{"formula": "tetragonal NaAuCO3", "sg": "I4/mcm, #140", "xc": "r2SCAN meta-GGA", "V/N [Å³ per atom]": 27.5}
{"formula": "monoclinic Cu2HfTe3", "sg": "C2/m, #12", "observed": "volume = 24.42 Å³/atom (diffraction)", "xc": "r²SCAN+rVV10", "V/N [Å³ per atom]": 24.7}
{"formula": "YNi2Si2", "sg": "P4/nmm", "observed": "YNi2Si2 (I4/mmm): volume = 14.97 Å³/atom (diffraction)", "xc": "r2SCAN meta-GGA", "V/N [Å³ per atom]": 14.7}
{"formula": "InCr2TaO8", "sg": "Imm2", "xc": "r2SCAN meta-GGA", "V/N [Å³ per atom]": 10.9}
{"formula": "NaBaBi", "sg": "P-62m", "observed": "volume = 36.16 Å³/atom (diffraction)", "xc": "DFT (PBE)", "V/N [Å³ per atom]": 37.7}
{"formula": "V4S3Br2", "sg": "P-3m1", "xc": "r²SCAN+rVV10", "V/N [Å³ per atom]": 18.8}
{"formula": "monoclinic Sr2FeTaO6", "sg": "P21/c, #14", "observed": "volume = 12.57 Å³/atom (diffraction)", "xc": "r2SCAN meta-GGA", "V/N [Å³ per atom]": 12.5}
{"formula": "orthorhombic CsCoO2", "sg": "P212121, #19", "xc": "PBE+U", "V/N [Å³ per atom]": 18.8}
{"formula": "tetragonal LuScIrZn", "sg": "P4/nmm, #129", "xc": "r2SCAN meta-GGA", "V/N [Å³ per atom]": 18.4}
{"formula": "rhombohedral Rb2Zn2W3O12", "sg": "R3, #146", "xc": "r2SCAN meta-GGA", "V/N [Å³ per atom]": 16.7}
{"formula": "cubic Ba2LuWO6", "sg": "Fm-3m, #225", "xc": "r2SCAN meta-GGA", "V/N [Å³ per atom]": 14.5}
{"formula": "LaSc3", "sg": "P63/mmc", "xc": "DFT (PBE)", "V/N [Å³ per atom]": 27.8}
{"formula": "monoclinic Sr2Fe4Cr2O11", "sg": "C2, #5", "xc": "r²SCAN+U", "V/N [Å³ per atom]": 13.3}
{"formula": "tetragonal Na2Ta2W7H11", "sg": "I-4m2, #119", "xc": "r2SCAN meta-GGA", "V/N [Å³ per atom]": 10.3}
{"formula": "monoclinic Hg(NO3)2", "sg": "P21/c, #14", "xc": "r²SCAN+rVV10", "V/N [Å³ per atom]": 12.2}
{"formula": "triclinic Tm2S3", "sg": "P-1, #2", "observed": "Tm2S3 (R-3c): volume = 24.11 Å³/atom (diffraction)", "xc": "r2SCAN meta-GGA", "V/N [Å³ per atom]": 24.2}